First-principles data

Compound & Space group & Case & Functional & Remark & Result & experiment \\
\hline
IrNb$_{3}$Pt$_{2}$ & P4/mmm & - & r²SCAN & - & electronic DOS in a window of about ±0.2 eV centered on the Fermi energy 0.632 states/eV per atom & - \\
Co$_{2}$Ni$_{3}$Pt$_{2}$ & C2/m & - & r²SCAN & without LO-TO splitting & highest Γ-point phonon frequency 254 cm-1 & - \\
MgPdAu6 & I4/mmm & - & r²SCAN & - & enthalpy of formation -0.27 eV per atom & - \\
Rh3Cu & R-3m & (11-20) surface, 8.0 Å film & r²SCAN & - & surface energy per unit area 2.42 J/m^2 & - \\
alpha-cristobalite germanium(IV) oxide & - & H$_{O}$ defect, substitution level 1/16 & HSE & - & calculated largest gap near E$_{F}$ 2.287 eV; calculated electronic gap between occupied and empty levels 2.245 eV; total spin moment m$_{s}$ of the cell 1 μB; maximum atom-resolved spin moment 0.144 μB & undoped GeO2 (rutile, P42/mnm): band gap = 4.68 eV \\
Cu$_{2}$MoSe$_{4}$ & I$\bar{4}$2m & 2D sheet, 2 monolayers & optPBE-vdW & - & ionization potential (IP) 5.42 eV & - \\
BaCuK$_{2}$N$_{6}$O$_{12}$ & Fmmm & V$_{O}^{0}$ defect (site 3 of 3), vs. pure elements, 44 atoms/cell & r2SCAN+rVV10 & doubtful: it includes the strain energy of another functional's geometry & formation energy 2.13 eV & - \\
AuHS & Aem2 & 2D sheet, 2 monolayers & HSE12 & - & electron affinity χ 2.37 eV & - \\
IrLuSn & P$\bar{6}$2m & (10$\bar{1}$0) surface, thickness t = 12.9 Å & HSE12 & - & electron work function 3.87 eV & - \\
Al$_{4}$AuBa$_{2}$Ga$_{3}$ & P$\bar{4}$m2 & La$_{Ba}$ defect, substitution level 1/8 & GGA-PBEsol & - & energy of substitution -0.58 eV & - \\
zinc tantalate & P4$_{2}$/mnm & Ru$_{Zn}$ defect, substitution level 1/4 & DD-r2SCANH & - & calculated largest gap near E$_{F}$ 2.665 eV; calculated electronic gap between occupied and empty levels 2.665 eV & undoped ZnTa2O6 (Pbcn): band gap = 4.36 eV \\
GeLa$_{3}$N & P4/mbm & - & r²SCAN & - & electronic DOS in a window of about ±0.2 eV centered on the Fermi energy 0.797 states/eV per atom & - \\
CaIrLaSr$_{2}$ & P4/mmm & Au$_{Ir}$ defect, substitution level 1/6 & GGA-PBEsol & - & energy of substitution -0.53 eV & - \\
Cd$_{2}$Cl$_{6}$Mg & C2/m & 2D sheet, layer number N = 1 & HSE06+D3 & - & ionization potential (IP) 8.91 eV & - \\
Mg7CdGe4O16 & P2/m & far pair & HSE & - & shortest Cd–Cd distance 5.886 angstrom & - \\
Ag$_{2}$Al$_{9}$Ti & P4/mmm & Mg$_{Ag}$ defect, substitution level 1/8 & HSE & - & energy of substitution -0.35 eV & - \\
niobium monoselenide & P$\bar{6}$m2 & - & MS2 & - & electronic DOS in a window of about ±0.4 eV centered on the Fermi energy 0.686 states/eV per atom & - \\
Hf3RuCu2 & P4/mmm & (110) surface, 9.1 Å film & r²SCAN & - & ⟨d$_{NN}$⟩ 2.666 angstrom; z$_{max}$ − z$_{min}$ of the slab's atomic positions 7.032 angstrom; closest atom–atom distance 2.632 angstrom & - \\
W2MoVSe8 & Pmm2 & neutral Se vacancy (site 4 of 4), 24-atom cell & v2-sregTM & - & spin polarisation near the Fermi level 9.04 %; total spin moment m$_{s}$ of the cell 1.8 μB; maximum atom-resolved spin moment 0.792 μB & - \\
HfZr6N7 & C2/m & neutral N vacancy (site 4 of 4), 28-atom cell, from the pure elements & r²SCAN & - & formation energy 3.52 eV & - \\
Co$_{2}$Sc & P6$_{3}$/mmc & (10$\bar{1}$0) surface, thickness t = 4.1 Å & GGA-PBEsol & doubtful & electronic DOS in a window of about ±0.2 eV centered on the Fermi energy 1.447 states/eV per atom & - \\
Fr$_{2}$H$_{2}$Pt & I4/mmm & (100) surface, thickness t = 8.8 Å & GGA-PBEsol & - & ionization potential (IP) 2.19 eV & - \\
Al$_{6}$Au$_{2}$Ba$_{2}$Si$_{3}$ & I4mm & V$_{Si}^{0}$ defect (site 2 of 3), periodic cell with 26 atoms & GGA-PBEsol & - & electronic DOS in a window of about ±0.4 eV centered on the Fermi energy 0.283 states/eV per atom & - \\
Ba3SrTa2O9 & P-3m1 & Y substituting for Ta, 1 in 4 & LDA & doubtful: it includes the strain energy of another functional's geometry & energy of substitution 5.06 eV & - \\
InAl3P2As2 & Cm & (010) surface, 10.0 Å film & GGA-PBEsol & - & electron affinity χ 4.56 eV & - \\
HfZrTi2Te6 & Pm & - & PET-OMat-S (machine-learned potential) & - & polycrystalline transverse sound velocity 2.010 km s⁻¹; Debye temperature derived from elastic moduli 222.3 K & - \\
stannic sulfide & R$\bar{3}$m & Sc$_{Sn}$ defect (site 2 of 2), substitution level 1/12 & MACE-MPA-0+D3(BJ) (machine-learned potential) & - & energy of substitution -2.61 eV & - \\
As$_{3}$La$_{2}$NiRh$_{4}$ & C222 & Pb$_{As}$ defect (4-fold site), substitution level 1/9 & r²SCAN & - & energy of substitution 2.05 eV & - \\
A15 PtTi$_{3}$ & - & Cd$_{Ti}$ defect, Cd doping level: 16.7% & PBEsol+DMFT & - & maximum PM-phase persistent d-shell moment 0.319 μB; largest unscreened (instantaneous) d-shell local moment 1.669 μB & - \\
calcium zirconium trioxide & R3c & - & rigid-ion Morse (force field) & - & volume per atom 13.3 Å3/atom & CaZrO3 (Pm-3m): volume = 12.99 Å³/atom (diffraction) \\
Pd$_{3}$Pt$_{2}$Y & R$\bar{3}$m & (0001) surface, thickness t = 7.0 Å & HSE & - & electron work function 4.11 eV & - \\
Au$_{5}$Ge$_{3}$Sr$_{4}$ & Cm & V$_{Au}^{0}$ defect (site 1 of 5), periodic cell with 36 atoms & r²SCAN & - & mean outward NN displacement Δr around the defect -0.022 angstrom; largest host-atom relaxation distance 0.175 angstrom & - \\